Calculations on LiScSi (P-62m) with DFT (r2SCAN) yield a volume per atom of 17.1 Å³ per atom.
With r2SCAN+rVV10, we obtain for the bismuth molybdenum oxide Bi₂MoO₆ (#42) a volume per atom of 13.7 Å³ per atom. In the lab, Bi2MoO6 (Pca21) shows a volume of 13.64 Å³/atom (diffraction).
Calculations on Zr3V3Ga8 (Immm) with DFT (r2SCAN) yield a volume per atom of 16.5 Å³ per atom.
Calculations on Li₃Ga intermetallic (#221) with DFT-PBE yield a volume per atom of 16.6 Å³ per atom.
Calculations on La3NbSb5 (P63/mcm) with r2SCAN+rVV10 yield a volume per atom of 27.6 Å³ per atom.
With hybrid DFT (HSE06), we obtain for the barium lead titanium oxide BaPb₃Ti₄O₁₂ (#107) a volume per atom of 13.7 Å³ per atom.
With r2SCAN+D4, we obtain for TeCl₄F₂ (#87) a volume per atom of 24.6 Å³ per atom.
With hybrid DFT (HSE06), we obtain for the barium copper indium sulfide BaCu₃InS₄ (#40) a volume per atom of 21.4 Å³ per atom.
With DFT (r2SCAN), we obtain for the thorium cobalt hydride ThCoH₆ (#166) a volume per atom of 7.8 Å³ per atom.
Calculations on Ca₂Mg(BO₃)₂ (#12) with DFT (r2SCAN) yield a volume per atom of 10.3 Å³ per atom.
With r2SCAN+rVV10, we obtain for cubic perovskite CsHgF₃ a volume per atom of 18.9 Å³ per atom. Measurements on it find a volume of 19.09 Å³/atom (diffraction).
With DFT (r2SCAN), we obtain for ScSbO4 (P2/c) a volume per atom of 11.7 Å³ per atom.
With HSE06+D3, we obtain for (HF)3(NF3) (P1) a volume per atom of 14.2 Å³ per atom.
Calculations on Ge₃TeI₂Br₂ (#164) with r2SCAN+rVV10 yield a volume per atom of 30.8 Å³ per atom.
Calculations on Mg2PdPt4Zn3 (P4mm) with DFT (r2SCAN) yield a volume per atom of 14.6 Å³ per atom.
With DFT (r2SCAN), we obtain for BaCd2 (Imma) a volume per atom of 31.8 Å³ per atom.
Calculations on Ba₄HgGa intermetallic (#123) with DFT (r2SCAN) yield a volume per atom of 45.0 Å³ per atom.
Calculations on SnICl (#62) with rev-vdW-DF2 yield a volume per atom of 31.3 Å³ per atom.
Calculations on TlSeCN (#129) with r2SCAN+rVV10 yield a volume per atom of 23.6 Å³ per atom.
Calculations on scandium oxide bromide (#63) with r2SCAN+rVV10 yield a volume per atom of 21.2 Å³ per atom. In experiments on ScOBr (Pmmn), the volume is 20.36 Å³/atom (293 K, diffraction).
Calculations on the thallium cobalt iron oxide Tl₂CoFeO₆ (#146) with r2SCAN+U yield a volume per atom of 11.1 Å³ per atom.
With r2SCAN+rVV10, we obtain for Bi₂TeCl (#166) a volume per atom of 34.1 Å³ per atom.
With DFT (r2SCAN), we obtain for MoBeGa2 (I4/mmm) a volume per atom of 13.2 Å³ per atom.
With r2SCAN+rVV10, we obtain for the lithium beryllium nitride LiBeN (#62) a volume per atom of 8.6 Å³ per atom. In experiments on LiBeN (P21/c), the volume is 8.58 Å³/atom (diffraction).